- LaPO4 (No. 14): r²SCAN cell volume per atom 12.9 Å³/atom [measured: volume 12.66 Å³/atom (diffraction)]
- Li11TiP5 (No. 8): r²SCAN, of the electrons alone, at long wavelengths birefringence magnitude 0.200, index of refraction 2.768
- fergusonite LaNbO4: r²SCANh (remark: without LO-TO splitting) highest phonon wavenumber at q = 0 (without LO–TO splitting) 817 cm-1 [measured: highest zone-centre phonon 803.4 cm⁻¹ (monoclinic fergusonite, powder, 300 K, Raman spectroscopy)]
- CsCl-type NiAl: GGA-PBEsol formation enthalpy -0.67 eV per atom [measured: formation enthalpy -117.6 kJ/mol (298 K)]
- Lu2V2O7 (No. 2): r²SCAN+U cell volume per atom 13.9 Å³/atom
- spinel MgIn2O4 (No. 227): r²SCAN static εr 8.9
- CaRuO4 (No. 60): r²SCAN largest site-resolved magnetic moment 0.84 Bohr magnetons, magnetisation μ0M 0.00 T, min(E_non-FM) − EFM -18 meV per magnetic atom
- SrPd2P2 (No. 139): r²SCAN total magnetic moment per atom 0.00 Bohr magnetons per atom
- cubic HfW2O8: AMSET without the carriers' screening of phonons (r²SCAN's bands fitted to HSE06's, with spin-orbit coupling) AMSET electron drift mobility at T = 900 K 0.0 cm²/Vs, peak n-type thermoelectric power factor S²σ at 900 K from AMSET 1.1 μW/(cm K²), AMSET-predicted Seebeck coefficient α at 900 K for 10¹⁹ cm⁻³ electron doping -575 μV K⁻¹, peak n-type ZT at 900 K with an assumed lattice thermal conductivity 0.09, second-best-axis μn at 900 K computed with AMSET 0.0 cm²/Vs, electron POP scattering rate at 900 K (undoped crystal) 842.0 per ps
- Zr8O3N2(101) (No. 12): r²SCAN surface energy 1.68 J m⁻²
- Cd2V2O7 (No. 12): r²SCAN total magnetic moment per atom 0.00 Bohr magnetons per atom
- Ni2Se (P4/nmm), start: PBEsol: G0W0@PBEsol G0W0/PBEsol hot-electron lifetime at 2 eV 7.1 fs, electron inelastic mean free path at 2 eV (G0W0 on top of PBEsol) 4.5 nm, hole lifetime at 2 eV (G0W0 on PBEsol) 1.2 fs, inelastic mean free path λh for holes at 2 eV from one-shot GW with a PBEsol starting point 0.1 nm, electron inelastic mean free path at 5 eV (G0W0 on top of PBEsol) 1.2 nm